formula, symmetry, case, observed, method, remark, result
tetragonal LaAg2Si2, No. 139, -, -, r2SCAN, -, ρ 6.90 g cm⁻³; formation energy with respect to competing phases -26 meV per atom; cohesive energy 4.29 eV/atom; N(EF) 0.25 per eV per atom
BaGe7P12, R-3, (11-20) surface, -, r2SCAN, -, surface formation energy 0.71 J m⁻²
rhombohedral BaRh2Cu, No. 166, -, -, r2SCAN, -, elastic shear modulus 35 GPa; Young modulus 95 GPa
orthorhombic Au3PSe4(111), No. 31, -, -, r2SCAN, perhaps lowered by a distortion, surface formation energy 0.09 J m⁻²
monoclinic MgIn2Te2Se2, No. 5, -, -, r2SCAN, -, atomic volume 32.6 Å^3/atom
hexagonal TmFe4B, No. 191, -, -, r2SCAN, -, elastic shear modulus 93 GPa; Young modulus 232 GPa
rhombohedral YFeO3 (YFO), No. 167, -, YFeO3 (Pnma): volume 11.19 Å³/atom (diffraction), r2SCAN, -, atomic volume 11.2 Å^3/atom
monoclinic Bi14O20(SO4), No. 8, (021) slab, -, r2SCAN+rVV10, -, surface formation energy 0.42 J m⁻²